Computed values

Q: What does rev-vdW-DF2 give for an isolated sheet of Fe₂AsI (P4mm) (1 layer thick)?
A: The mean density of states in a window of roughly ±0.2 eV centred on E_F is 0.687 states/eV per atom, the spin polarisation of the electronic states near the Fermi level is 17.86 % and the maximum local spin moment is 2.329 μ_B.

Q: What does DFT-LDA give for an isolated sheet of 3R-TaS₂ (3-layer slab)?
A: The mean density of states in a window of roughly ±0.2 eV centred on E_F is 0.740 states/eV per atom.

Task: estimate the DFT (PBEsol) result for the (001) surface of orthorhombic PtSi (Pnma) (14.8 Å film).
Answer: mean density of states in a window of roughly ±0.2 eV centred on E_F 0.350 states/eV per atom

Q: What does DFT (PBE) give for the (100) surface of CaFe2PAs (I4mm) (3.8 Å film) (remark: doubtful)?
A: The mean density of states in a window of roughly ±0.2 eV centred on E_F is 1.297 states/eV per atom.

When Co (cubic close-packed (fcc), nanocrystalline, Fm-3m) is measured, the ordered moment is 1.8 μB (film, 21.6 nm, for Co, 300 K, SQUID magnetometry).
Task: estimate the RPBE result for Co (Fm3̄m).
Answer: mean density of states in a window of roughly ±0.2 eV centred on E_F 1.192 states/eV per atom, mean Fermi speed 3.693 10⁵ m/s, spin polarisation of the electronic states near the Fermi level -73.95 % and maximum local spin moment 1.780 μ_B

Q: What does DFT (PBEsol) give for CaHfIrZn(110) (F4̄3m) (7.0 Å slab)?
A: The mean density of states in a window of roughly ±0.2 eV centred on E_F is 0.645 states/eV per atom.

Task: estimate the r2SCAN meta-GGA result for SrCu₂Sb₂(100) (P4/nmm) (4.5 Å slab).
Answer: mean density of states in a window of roughly ±0.2 eV centred on E_F 0.361 states/eV per atom

Task: estimate the r2SCAN meta-GGA result for α-Zr(101̄1) (P6₃/mmc) (19.7 Å slab).
Answer: mean density of states in a window of roughly ±0.2 eV centred on E_F 1.128 states/eV per atom

Q: What does DFT (PBE) give for TaMoN₂(101̄0) (P3̄m1) (7.5 Å slab)?
A: The mean density of states in a window of roughly ±0.2 eV centred on E_F is 0.455 states/eV per atom.

Q: What does SCAN give for ordered Al₀.₅Ga₀.₅As (P4/mmm)?
A: The mean density of states in a window of roughly ±0.2 eV centred on E_F is 0.504 states/eV per atom.

Q: What does DFT-LDA give for bcc W?
A: The mean density of states in a window of roughly ±0.2 eV centred on E_F is 0.474 states/eV per atom and the mean Fermi speed is 7.908 10⁵ m/s.

Q: What does DFT (PBE) give for C40 TaGe₂?
A: The mean density of states in a window of roughly ±0.2 eV centred on E_F is 0.382 states/eV per atom.

Q: What does PBE+D3(BJ) give for AgCuO₄(110) (Imma) (6.1 Å slab)?
A: The mean density of states in a window of roughly ±0.2 eV centred on E_F is 0.814 states/eV per atom.

Task: estimate the rVV10 result for AuGa(001) (Pnma) (12.7 Å slab).
Answer: mean density of states in a window of roughly ±0.2 eV centred on E_F 0.346 states/eV per atom

Q: What does DFT (PBEsol) give for the (100) surface of TaWMo (Fmm2) (7.9 Å film)?
A: The mean density of states in a window of roughly ±0.2 eV centred on E_F is 0.982 states/eV per atom.

Task: estimate the optB88-vdW result for AlWMo(100) (I4mm) (6.5 Å slab).
Answer: mean density of states in a window of roughly ±0.2 eV centred on E_F 0.739 states/eV per atom